| Formula | Space group | System | Method | Remark | Result | measured |
|---|---|---|---|---|---|---|
| ordered CdSe₀.₂₅S₀.₇₅ | Pmn2₁ | - | HSE06+D3 | - | calculated band gap 2.10 eV | - |
| STGS | P321 | - | an estimate of Ce³⁺'s light (PBEsol ΔSCF and a learned potential's force constants) | - | estimated Stokes shift for trivalent cerium 0.28 eV; estimated bandwidth of each component of the Ce³⁺ emission doublet at 300 K 213 meV | - |
| (301) SrTi₇Ta₈C₁₆ surface | P1̄ | - | GGA-PBEsol | - | specific surface energy 1.43 J/m^2 | - |
| AgCrZrS₄ | Imma | - | r²SCAN | - | incompressibility 80 GPa | - |
| lead(II) sulfide | Cmcm | sodium interstitial defect | the study of a defect (r²SCAN+rVV10, against HSE06's band edges) | - | defect formation enthalpy at mid-gap E_F under the growth conditions most favourable to the defect 0.95 eV; formation energy of the interstitial with the Fermi level at midgap, referenced to the pure element -0.31 eV | - |
| CaPt₅As | P4/mmm | - | r²SCAN | - | crystallographic density D_x 15.41 g/cc; energy above the convex hull of competing phases 76 meV/atom; cohesive energy 5.31 eV/atom; DOS at E_F 0.32 per eV per atom | - |
| Y₃Cu₉Al₂ | Immm | - | r²SCAN+rVV10 | - | G 40 GPa; Young's modulus (Y) 107 GPa | - |
| Ga2Te3 | Cc | - | r²SCAN+rVV10 | - | V/N 31.2 A^3/atom | - |
| HfZr2Si2 | P4/mbm | - | r²SCAN+rVV10 | - | equilibrium crystal shape (ECS) elongation 1; Wulff shape flatness 1.01; proportion of the equilibrium particle surface occupied by the dominant facet type 34 %; weighted surface energy γ̄ (Wulff shape) 2.33 J/m^2; formation energy ΔE_f for a 5 nm crystallite -0.599 eV/atom; degree of sphericity of the equilibrium crystal habit 0.97 | - |
| ordered Mg₀.₅Hg₀.₅S | P4̄m2 | - | r²SCAN+rVV10 | - | crystallographic density D_x 5.01 g/cc; energy above the convex hull of competing phases 57 meV/atom; cohesive energy 3.09 eV/atom | - |
| wurtzite beryllium telluride | P6₃mc | no spin | r²SCAN+rVV10 | - | V/N 22.6 A^3/atom | - |
| (011̄8) Fe₃Co₂Ga₃ surface | R3m | - | r²SCAN | - | specific surface energy 1.55 J/m^2 | - |
| MnNb3Se8 | P-6m2 | - | r²SCAN+rVV10 | - | V/N 22.0 A^3/atom | - |
| Cu₂MgSiTe₄ | I4̄2m | - | r²SCAN+rVV10, without spin-orbit coupling, at 300 K | - | DOS effective mass of electrons m_de 0.60 m₀; valence-band DOS effective mass 1.46 m₀ | - |
| Pt₂Sn₃ | P6₃/mmc | - | r²SCAN+rVV10 | - | calculated band gap 0.00 eV | - |
| (111) VSe₂I₂ surface | C2/m | - | r²SCAN+rVV10 | - | specific surface energy 0.20 J/m^2 | - |
| CuGeSiP₃ | Cm | - | GGA-PBEsol | - | V/N 18.3 A^3/atom | - |
| Zr2SbP | P63/mmc | (10-10) surface | r²SCAN | on (10−10), N next to Zr, H to Sb and Zr | dissociation barrier of adsorbed NH₃ (r2SCAN) 1.49 eV; r2SCAN activation energy for NH₃ dissociation from the gas phase 0.32 eV; adsorption energy ΔE_ads of NH₃ dissociated into neighboring fragments, calculated with r2SCAN -0.01 eV; transition-state (TS) energy for NH₃ splitting at the r2SCAN level 0.319 eV | - |
| Ba₃Si₆O₁₂N₂ | P3̄ | - | HSE | - | magnetic moment 0.00 μ_B/atom | - |
| SrAu₂Ge₂ | I4/mmm | - | r²SCAN | - | G 30 GPa; Young's modulus (Y) 79 GPa | - |
| Y₂FeC₄ | Ibam | - | r²SCAN | - | crystallographic density D_x 5.19 g/cc; energy above the convex hull of competing phases 6 meV/atom; cohesive energy 6.54 eV/atom; DOS at E_F 0.03 per eV per atom | - |
| Ca₂YSe₃ | P3̄m1 | - | r²SCAN+rVV10 | - | V/N 24.8 A^3/atom | - |
| B1 potassium iodide | - | - | r²SCAN | - | crystallographic density D_x 3.09 g/cc; energy above the convex hull of competing phases -274 meV/atom; cohesive energy 2.76 eV/atom | density = 3.126 g/cm³ (B1), cohesive energy = 2.7 eV per atom |
| Ga4SiO8 | C2/m | - | r²SCAN | - | calculated minimum direct band gap 3.43 eV | - |